DFT results

formula; symmetry; functional; result; expt.
InGeSe; R-3m; Boltzmann equation in r2SCAN+rVV10; "share of the lattice thermal conductivity that is tunnelling between modes at 300 K by the Boltzmann equation in r2SCAN 0.37 %; ratio of the best direction's lattice thermal conductivity to the worst's at 300 K by the Boltzmann equation in r2SCAN 8.52; lattice thermal conductivity in its worst direction at 300 K by the Boltzmann equation in r2SCAN 1.90 W/(m K); mean width of the phonons, as a share of their frequency, at 300 K by the Boltzmann equation in r2SCAN 0.59 %; mean lattice thermal conductivity at 300 K by the Boltzmann equation in r2SCAN 11.41 W/(m K)"; -
Al2SeTe2; Cc, monoclinic; Boltzmann equation in r2SCAN+rVV10; "share of the lattice thermal conductivity that is tunnelling between modes at 300 K by the Boltzmann equation in r2SCAN 1.41 %; ratio of the best direction's lattice thermal conductivity to the worst's at 300 K by the Boltzmann equation in r2SCAN 1.53; lattice thermal conductivity in its worst direction at 300 K by the Boltzmann equation in r2SCAN 4.20 W/(m K); mean width of the phonons, as a share of their frequency, at 300 K by the Boltzmann equation in r2SCAN 0.85 %; mean lattice thermal conductivity at 300 K by the Boltzmann equation in r2SCAN 5.16 W/(m K)"; -
wurtzite CdS; P63mc; Boltzmann equation in r2SCAN+rVV10; "share of the lattice thermal conductivity that is tunnelling between modes at 300 K by the Boltzmann equation in r2SCAN 0.42 %; ratio of the best direction's lattice thermal conductivity to the worst's at 300 K by the Boltzmann equation in r2SCAN 1.08; lattice thermal conductivity in its worst direction at 300 K by the Boltzmann equation in r2SCAN 10.42 W/(m K); mean width of the phonons, as a share of their frequency, in r2SCAN with dispersion forces at 300 K 0.9 %; mean lattice thermal conductivity at 300 K by the Boltzmann equation in r2SCAN 10.70 W/(m K)"; thermal conductivity = 16 W/(m K) (300 K)
Al2Mg2Se5; P-3m1, trigonal; Boltzmann equation in r2SCAN+rVV10; "share of the lattice thermal conductivity that is tunnelling between modes at 300 K by the Boltzmann equation in r2SCAN 1.97 %; ratio of the best direction's lattice thermal conductivity to the worst's at 300 K by the Boltzmann equation in r2SCAN 7.83; lattice thermal conductivity in its worst direction at 300 K by the Boltzmann equation in r2SCAN 1.07 W/(m K); mean width of the phonons, as a share of their frequency, at 300 K by the Boltzmann equation in r2SCAN 1.92 %; mean lattice thermal conductivity in r2SCAN (with dispersion forces for layers and chains) at 300 K 5.94 W/(m K)"; -
Ba3Sn2; P43212; Boltzmann equation in r2SCAN; "share of the lattice thermal conductivity that is tunnelling between modes at 300 K by the Boltzmann equation in r2SCAN 19.00 %; ratio of the best direction's lattice thermal conductivity to the worst's at 300 K by the Boltzmann equation in r2SCAN 1.02; lattice thermal conductivity in its worst direction at 300 K by the Boltzmann equation in r2SCAN 0.70 W/(m K); mean width of the phonons, as a share of their frequency, at 300 K by the Boltzmann equation in r2SCAN 2.10 %; mean lattice thermal conductivity at 300 K by the Boltzmann equation in r2SCAN 0.72 W/(m K); mean lattice thermal conductivity in r2SCAN at 300 K in grains of 50 nm 0.5 W/(m K)"; -
Al10O19Si2; Pm, monoclinic; Boltzmann equation in r2SCAN+rVV10; "share of the lattice thermal conductivity that is tunnelling between modes at 300 K by the Boltzmann equation in r2SCAN 3.85 %; ratio of the best direction's lattice thermal conductivity to the worst's at 300 K by the Boltzmann equation in r2SCAN 4.92; lattice thermal conductivity in its worst direction at 300 K by the Boltzmann equation in r2SCAN 6.93 W/(m K); mean width of the phonons, as a share of their frequency, at 300 K by the Boltzmann equation in r2SCAN 0.89 %; mean lattice thermal conductivity in r2SCAN with dispersion forces at 300 K 16.3 W/(m K)"; -
CaZn3O4; Cm; Boltzmann equation in r2SCAN; "share of the lattice thermal conductivity that is tunnelling between modes at 300 K by the Boltzmann equation in r2SCAN 2.23 %; ratio of the best direction's lattice thermal conductivity to the worst's at 300 K by the Boltzmann equation in r2SCAN 1.70; lattice thermal conductivity in r2SCAN at 300 K in the worst direction 7.50 W/(m K); mean width of the phonons, as a share of their frequency, at 300 K by the Boltzmann equation in r2SCAN 1.71 %; mean lattice thermal conductivity at 300 K by the Boltzmann equation in r2SCAN 9.98 W/(m K)"; -
CsNa2P; Pmmn, orthorhombic; Boltzmann equation in r2SCAN; "share of the lattice thermal conductivity that is tunnelling between modes at 300 K by the Boltzmann equation in r2SCAN 12.50 %; ratio of the best direction's lattice thermal conductivity to the worst's at 300 K by the Boltzmann equation in r2SCAN 2.26; lattice thermal conductivity in its worst direction at 300 K by the Boltzmann equation in r2SCAN 0.70 W/(m K); mean width of the phonons, as a share of their frequency, at 300 K by the Boltzmann equation in r2SCAN 4.92 %; mean lattice thermal conductivity in r2SCAN at 300 K 1.12 W/(m K)"; -
ilmenite CdTiO3; R-3; Boltzmann equation in r2SCAN+rVV10; "share of the lattice thermal conductivity that is tunnelling between modes at 300 K by the Boltzmann equation in r2SCAN 5.94 %; ratio of the best direction's lattice thermal conductivity to the worst's at 300 K by the Boltzmann equation in r2SCAN 1.17; lattice thermal conductivity in its worst direction at 300 K by the Boltzmann equation in r2SCAN 6.01 W/(m K); mean width of the phonons, as a share of their frequency, at 300 K by the Boltzmann equation in r2SCAN 2.66 %; mean lattice thermal conductivity at 300 K by the Boltzmann equation in r2SCAN 6.70 W/(m K); mean lattice thermal conductivity in r2SCAN with dispersion forces at 300 K in grains of 20 nm 2.6 W/(m K)"; -
As2BaNb2O11; R-3c, rhombohedral; Boltzmann equation in r2SCAN; "share of the lattice thermal conductivity that is tunnelling between modes at 300 K by the Boltzmann equation in r2SCAN 46.42 %; ratio of the lattice thermal conductivity in r2SCAN at 300 K in the best direction to that in the worst 1.29; lattice thermal conductivity in r2SCAN at 300 K in the worst direction 1.05 W/(m K); mean width of the phonons, as a share of their frequency, in r2SCAN at 300 K 5.4 %; mean lattice thermal conductivity at 300 K by the Boltzmann equation in r2SCAN 1.26 W/(m K)"; -
Al2Cu2SeTe3; C2, monoclinic; Boltzmann equation in r2SCAN+rVV10; "share of the lattice thermal conductivity that is tunnelling between modes at 300 K by the Boltzmann equation in r2SCAN 0.78 %; ratio of the best direction's lattice thermal conductivity to the worst's at 300 K by the Boltzmann equation in r2SCAN 1.09; lattice thermal conductivity in its worst direction at 300 K by the Boltzmann equation in r2SCAN 8.02 W/(m K); mean width of the phonons, as a share of their frequency, at 300 K by the Boltzmann equation in r2SCAN 1.31 %; mean lattice thermal conductivity at 300 K by the Boltzmann equation in r2SCAN 8.41 W/(m K)"; -
As4BeHgSn2; I-42m, tetragonal; Boltzmann equation in r2SCAN+rVV10; "share of the lattice thermal conductivity that is tunnelling between modes at 300 K by the Boltzmann equation in r2SCAN 1.10 %; ratio of the lattice thermal conductivity in r2SCAN with dispersion forces at 300 K in the best direction to that in the worst 1.43; lattice thermal conductivity in r2SCAN with dispersion forces at 300 K in the worst direction 4.68 W/(m K); mean width of the phonons, as a share of their frequency, in r2SCAN with dispersion forces at 300 K 1.1 %; mean lattice thermal conductivity at 300 K by the Boltzmann equation in r2SCAN 6.04 W/(m K)"; -
AgGaMg2S4; I-42m, tetragonal; Boltzmann equation in r2SCAN; "share of the lattice thermal conductivity that is tunnelling between modes at 300 K by the Boltzmann equation in r2SCAN 4.52 %; ratio of the best direction's lattice thermal conductivity to the worst's at 300 K by the Boltzmann equation in r2SCAN 1.16; lattice thermal conductivity in its worst direction at 300 K by the Boltzmann equation in r2SCAN 3.19 W/(m K); mean width of the phonons, as a share of their frequency, in r2SCAN at 300 K 2.0 %; mean lattice thermal conductivity at 300 K by the Boltzmann equation in r2SCAN 3.52 W/(m K)"; -
CCl2N2Sr2; C2/m, monoclinic; Boltzmann equation in r2SCAN; "share of the lattice thermal conductivity that is tunnelling between modes at 300 K by the Boltzmann equation in r2SCAN 3.33 %; ratio of the best direction's lattice thermal conductivity to the worst's at 300 K by the Boltzmann equation in r2SCAN 1.41; lattice thermal conductivity in its worst direction at 300 K by the Boltzmann equation in r2SCAN 3.39 W/(m K); mean width of the phonons, as a share of their frequency, at 300 K by the Boltzmann equation in r2SCAN 1.90 %; mean lattice thermal conductivity in r2SCAN at 300 K 4.19 W/(m K)"; -
Be2MgTe3; Cc, monoclinic; Boltzmann equation in r2SCAN+rVV10; "share of the lattice thermal conductivity that is tunnelling between modes at 300 K by the Boltzmann equation in r2SCAN 1.00 %; ratio of the best direction's lattice thermal conductivity to the worst's at 300 K by the Boltzmann equation in r2SCAN 1.09; lattice thermal conductivity in its worst direction at 300 K by the Boltzmann equation in r2SCAN 14.66 W/(m K); mean width of the phonons, as a share of their frequency, at 300 K by the Boltzmann equation in r2SCAN 0.50 %; mean lattice thermal conductivity in r2SCAN with dispersion forces at 300 K 15.5 W/(m K)"; -
CdPo; F-43m, cubic; Boltzmann equation in r2SCAN; "share of the lattice thermal conductivity that is tunnelling between modes at 300 K by the Boltzmann equation in r2SCAN 2.00 %; mean width of the phonons, as a share of their frequency, at 300 K by the Boltzmann equation in r2SCAN 2.70 %"; -
clinopyroxene O3SiZn; -; Boltzmann equation in r2SCAN; "share of the lattice thermal conductivity that is tunnelling between modes at 300 K by the Boltzmann equation in r2SCAN 15.84 %; ratio of the best direction's lattice thermal conductivity to the worst's at 300 K by the Boltzmann equation in r2SCAN 2.56; lattice thermal conductivity in its worst direction at 300 K by the Boltzmann equation in r2SCAN 2.33 W/(m K); mean width of the phonons, as a share of their frequency, at 300 K by the Boltzmann equation in r2SCAN 2.96 %; mean lattice thermal conductivity in r2SCAN at 300 K 3.56 W/(m K)"; -
CdCu2S2SiTe2; C2, monoclinic; Boltzmann equation in r2SCAN; "share of the lattice thermal conductivity that is tunnelling between modes at 300 K by the Boltzmann equation in r2SCAN 1.91 %; ratio of the lattice thermal conductivity in r2SCAN at 300 K in the best direction to that in the worst 1.12; lattice thermal conductivity in r2SCAN at 300 K in the worst direction 3.48 W/(m K); mean width of the phonons, as a share of their frequency, in r2SCAN at 300 K 2.7 %; mean lattice thermal conductivity at 300 K by the Boltzmann equation in r2SCAN 3.75 W/(m K)"; -
HgMgTe2; R3m, rhombohedral; Boltzmann equation in r2SCAN; "share of the lattice thermal conductivity that is tunnelling between modes at 300 K by the Boltzmann equation in r2SCAN 3.98 %; ratio of the best direction's lattice thermal conductivity to the worst's at 300 K by the Boltzmann equation in r2SCAN 1.53; lattice thermal conductivity in its worst direction at 300 K by the Boltzmann equation in r2SCAN 1.32 W/(m K); mean width of the phonons, as a share of their frequency, at 300 K by the Boltzmann equation in r2SCAN 5.35 %; mean lattice thermal conductivity in r2SCAN at 300 K 1.78 W/(m K)"; -
SrO3; Aea2; Boltzmann equation in r2SCAN; "share of the lattice thermal conductivity that is tunnelling between modes at 300 K by the Boltzmann equation in r2SCAN 11.37 %; ratio of the lattice thermal conductivity in r2SCAN at 300 K in the best direction to that in the worst 1.2; lattice thermal conductivity in r2SCAN at 300 K in the worst direction 2.20 W/(m K); mean width of the phonons, as a share of their frequency, in r2SCAN at 300 K 7.7 %; mean lattice thermal conductivity at 300 K by the Boltzmann equation in r2SCAN 2.45 W/(m K)"; -
LiS2Sc; R-3m, rhombohedral; Boltzmann equation in r2SCAN; "share of the lattice thermal conductivity that is tunnelling between modes at 300 K by the Boltzmann equation in r2SCAN 3.66 %; ratio of the best direction's lattice thermal conductivity to the worst's at 300 K by the Boltzmann equation in r2SCAN 2.78; lattice thermal conductivity in its worst direction at 300 K by the Boltzmann equation in r2SCAN 2.45 W/(m K); mean width of the phonons, as a share of their frequency, at 300 K by the Boltzmann equation in r2SCAN 5.35 %; mean lattice thermal conductivity in r2SCAN at 300 K 5.4 W/(m K)"; -
vysotskite (PdS); P42/m; Boltzmann equation in r2SCAN; "share of the lattice thermal conductivity that is tunnelling between modes at 300 K by the Boltzmann equation in r2SCAN 0.71 %; ratio of the best direction's lattice thermal conductivity to the worst's at 300 K by the Boltzmann equation in r2SCAN 1.30; lattice thermal conductivity in its worst direction at 300 K by the Boltzmann equation in r2SCAN 18.15 W/(m K); mean width of the phonons, as a share of their frequency, at 300 K by the Boltzmann equation in r2SCAN 0.34 %; mean lattice thermal conductivity in r2SCAN at 300 K 21.8 W/(m K)"; -
NbFeSb; F-43m; Boltzmann equation in r2SCAN; "share of the lattice thermal conductivity that is tunnelling between modes at 300 K by the Boltzmann equation in r2SCAN 0.44 %; ratio of the best direction's lattice thermal conductivity to the worst's at 300 K by the Boltzmann equation in r2SCAN 1.00; lattice thermal conductivity in its worst direction at 300 K by the Boltzmann equation in r2SCAN 30.50 W/(m K); mean width of the phonons, as a share of their frequency, at 300 K by the Boltzmann equation in r2SCAN 0.48 %; mean lattice thermal conductivity in r2SCAN at 300 K 30.5 W/(m K)"; thermal conductivity = 17.3 W/(m K) (polycrystal, 99% dense, 295 K, less the electrons' part, laser flash)
Ba2ZnAs2; Ibam; Boltzmann equation in r2SCAN; "share of the lattice thermal conductivity that is tunnelling between modes at 300 K by the Boltzmann equation in r2SCAN 8.29 %; ratio of the best direction's lattice thermal conductivity to the worst's at 300 K by the Boltzmann equation in r2SCAN 1.53; lattice thermal conductivity in its worst direction at 300 K by the Boltzmann equation in r2SCAN 1.15 W/(m K); mean width of the phonons, as a share of their frequency, in r2SCAN at 300 K 2.6 %; mean lattice thermal conductivity in r2SCAN at 300 K 1.44 W/(m K)"; -